First-principles data

Formula	Space group	Case	Method	Remark	Result	observed
C4NbTi7	R3m	-	r2SCAN+SOC	-	computed band-gap energy 0.00 eV	-
LiAlSe2 (lithium aluminum selenide)	I-42d	-	SOGGA	-	computed minimum direct energy gap 2.903 eV	LiAlSe2 (Pna21): band gap 3.6 eV (powder, optical band gap)
CdHgSTe	Pmm2	-	r2SCAN meta-GGA	-	frequency of the lowest Γ-point optical mode (negative values denote imaginary frequencies) 20.13 cm-1	-
Al3As4BiIn2	R3m	-	PBE0	-	computed band-gap energy 0.99 eV	-
HfO6Pt2	P-31m	-	DFT (PBEsol)	-	low-frequency dielectric constant 16.6	-
BaTe3 (barium tritelluride)	Cmcm	-	DFT-LDA	-	V/N 36.7 Å³ per atom	-
ZrS2 (zirconium disulfide)	R-3m	-	LDA (VWN)	-	computed minimum direct energy gap 1.377 eV	-
Y2SnSe4	C2/m	-	PET-OMAD-S (machine-learned potential)	-	E_form -1.44 eV/atom	-
wurtzite gallium phosphide	-	+1.5% biaxial strain in the (10-10) plane, other dimensions held	r2SCAN+D3(BJ)-ATM	without LO-TO splitting	highest phonon wavenumber at q = 0 (without LO–TO splitting) 363 cm-1	unstrained GaP (zinc blende, F-43m): highest zone-centre phonon 367.3 cm⁻¹ (300 K, Raman scattering)
BaFGeSc	P4/nmm	-1% biaxial strain in the (110) plane	r2SCAN meta-GGA	without LO-TO splitting	highest phonon wavenumber at q = 0 (without LO–TO splitting) 261 cm-1	-
V2Co	I4/mcm	-	PET-OMat-S (machine-learned potential)	-	E_form -0.09 eV/atom	-
Mg3Sc3Zn2Al	P-62m	-	HSEsol	-	computed band-gap energy 0.00 eV	-
GaAlSb2	R3m	-	B3PW91	-	computed band-gap energy 1.23 eV	-
Cu3Au-type MnPt3	-	-1% biaxial strain in the (111) plane	LDA (VWN)	-	net magnetization 1.04 Bohr magnetons per atom	unstrained MnPt3 (Cu3Au type, Pm-3m): saturation moment per atom 1.03 μB (77 K)
BeS2SeTeZn3	Amm2	-	r2SCAN meta-GGA	-	V/N 21.0 Å³ per atom	-
Cl3GeNa	R3c	+2.25% biaxial strain in the (0001) plane, other dimensions held	r2SCAN+D3(BJ)-ATM	-	low-frequency dielectric constant 4.8	-